Calculated properties

Task: estimate the PBEsol result for LaOBr in P4/nmm, tetragonal (at 1 gigapascals).
Answer: average volume per atom 20.4 Å3/atom
Measurements on LaOBr (P4/nmm) at ambient pressure find a volume of 21.07 Å³/atom (diffraction).

Task: estimate the HSE06 result for Ag2CdGeS4 in I-42m, tetragonal.
Answer: calculated minimum direct band gap 1.667 eV
Experimentally, Ag2CdGeS4 (orthorhombic, Pna2_1, Pna21) has a band gap of 2.32 eV.

Q: What does HISS give for Mn3Cu in Pm-3m, cubic (keeping the Mn3Pt lattice)?
A: The density of electronic states g(E) within roughly 0.2 eV on either side of the Fermi level is 0.187 states/eV per atom, the electron spin polarization in an energy window around EF is 12.87 % and the highest spin moment of any atom is 4.005 μB.

Q: What does PET-MAD-S 1.6 (machine-learned potential) give for HfTa3Ga4Sb4 in I4mm, tetragonal?
A: The minimum optical phonon frequency ω_min at the Γ point (imaginary modes negative) is 81.52 1/cm.

Task: estimate the TPSS result for Rb2LiScF6 in Fm-3m, cubic.
Answer: calculated minimum direct band gap 7.306 eV

Task: estimate the r2SCAN result for CsCl-type TiAl.
Answer: average volume per atom 16.0 Å3/atom

Q: What does PET-MAD-S 1.6 (machine-learned potential) give for V2MoAl in Ama2, orthorhombic?
A: The minimum optical phonon frequency ω_min at the Γ point (imaginary modes negative) is 138.7 1/cm.

Q: What does rVV10 give for Zn2SCl2 in P-3m1, trigonal?
A: The minimum optical phonon frequency ω_min at the Γ point (imaginary modes negative) is -34.24 1/cm.

Q: What does HSE06 give for TiPtSi in F-43m, cubic?
A: The calculated band gap Eg is 1.64 eV.

Q: What does PBE0 give for ordered Sr0.5Ca0.5O2 in C2, monoclinic (under biaxial strain of +3% in the (001) plane, other dimensions fixed)?
A: The calculated band gap Eg is 5.71 eV.

Task: estimate the HSE06 result for CdY2Ag in Fm-3m, cubic.
Answer: calculated band gap Eg 0.00 eV

Q: What does HSE06 give for Ca4GaSb in P4/mmm, tetragonal?
A: The density of electronic states g(E) within roughly 0.2 eV on either side of the Fermi level is 0.204 states/eV per atom.

Q: What does r2SCAN give for hexagonal OsB?
A: The Debye temperature from elastic wave velocities is 574.3 K.

Q: What does rVV10 give for HfSnS2Te2 in P3m1?
A: The E_f is -0.70 eV/atom.

Q: What does PBE0 give for Na2CdCl2Br2 in I4/mmm, tetragonal?
A: The minimum optical phonon frequency ω_min at the Γ point (imaginary modes negative) is -83.67 1/cm.

Task: estimate the PBEsol result for Ba3ZnN2O in P4/mmm (remark: without LO-TO splitting).
Answer: highest optical phonon frequency at Γ 641 1/cm

Task: estimate the TM result for Ti2VWN2 in P4mm, tetragonal (keeping the Ti2TaWN2 lattice).
Answer: density of electronic states g(E) within roughly 0.2 eV on either side of the Fermi level 0.724 states/eV per atom

Q: What does HSE06 give for Sn2GeSe2S in Cm, monoclinic?
A: The electron band mass is 0.21 m_e.

Task: estimate the PBEsol result for Be2Zn3S5 in R3m, rhombohedral.
Answer: static relative permittivity 8.4

Task: estimate the PBEsol result for HfMoSi in P-62m (on the lattice of TaMoSi).
Answer: density of electronic states g(E) within roughly 0.2 eV on either side of the Fermi level 0.897 states/eV per atom

Q: What does LDA give for ZrCo5 in F-43m?
A: The density of electronic states g(E) within roughly 0.4 eV on either side of the Fermi level is 1.470 states/eV per atom, the electron spin polarization in an energy window around EF is -58.15 % and the highest spin moment of any atom is 1.596 μB.

Q: What does PBEsol give for AuGeAs in R3m, rhombohedral?
A: The G_VRH is 26.99 GPa, the modulus of elasticity (Hill average) is 70.82 GPa, the C11 is 86.44 GPa, the C12 is 21.77 GPa and the C13 is 36.15 GPa.

Task: estimate the AM05 result for ordered Sc0.5In0.5N in P3m1, trigonal (uniaxial strain ε = -3% along [1-100]).
Answer: average volume per atom 14.7 Å3/atom

Q: What does MACE-MPA-0+D3(BJ) (machine-learned potential) give for ordered Mg0.5Cd0.25Zn0.25Te in Cm, monoclinic?
A: The G_VRH is 12.98 GPa, the modulus of elasticity (Hill average) is 35.30 GPa, the highest phonon frequency at q = 0 for the cell used in the calculation is 255.7 1/cm, the energy of mixing ΔE_mix (reference states: Cd3ZnTe4 and Mg3ZnTe4, both in space group Cm) is 7.595 meV/atom, the ν_VRH is 0.360 and the polycrystalline longitudinal sound velocity is 3.556 km s⁻¹.